Simulation summary

Ag₂SrSi₂ (I4/mmm) / DFT (PBE) / DOS near EF (about ±0.2 eV) 0.298 states/eV per atom
Ga₂InSb₃ (P3m1) / DFT-LDA (remark: doubtful: it includes the strain energy of another functional's geometry) / formation energy from the elements -0.07 eV atom⁻¹
AlGaB₂N₄ (Pmm2) / rVV10 / cell volume per atom 11.3 A^3/atom
layered MnLi₂O₃ (C2/m), +3% isotropic strain within the (001) plane / DFT (PBEsol) / highest spin moment of any atom 2.590 μ_B; vs observed: unstrained MnLi2O3 (C2/m): ordered moment 2.296 μB (single crystal, for Mn, 10 K, single-crystal neutron diffraction)
RuSnSe₄ (Cmmm) / r2SCAN meta-GGA (remark: doubtful: it includes the strain energy of another functional's geometry) / formation energy from the elements -0.12 eV atom⁻¹
GaInSc₂O₆ (R3), (0001) in-plane biaxial strain of +1.5%, no out-of-plane cell relaxation / r2SCAN meta-GGA / average nearest-neighbor distance 2.052 angstrom / d_min(O–first shell) 1.987 angstrom / distance from O to its farthest first-shell neighbor 2.315 angstrom
TiHfN₂ (C2/m) / DFT (PBEsol) / DOS near EF (about ±0.2 eV) 0.316 states/eV per atom
orthorhombic ScLaO₃ (Pnma) / DFT (PBEsol) / conduction-band effective mass 1.23 m₀
La2CdVO6 (P21/c) / r2SCAN meta-GGA / computed band gap on the k-point mesh, which may exceed the true gap (0 if below 0.1 eV) 0.65 eV
tetragonal perovskite TiPbO₃, -2% isotropic strain within the (001) plane / r2SCAN meta-GGA / ε(0) 31.3; vs observed: unstrained TiPbO3 (P4mm): static permittivity 200 (ceramic, approximate)
SnNi₅La (P6₃/mmc) / DFT (PBE) / net magnetization 0.00 μB/atom
Ga₃In₃P₅As (P3m1), +1.5% shear, axes [11̄00] and [0001] / DFT (PBE) / elastic strain energy 0.529 meV per atom / shear stress τ 0.469 GPa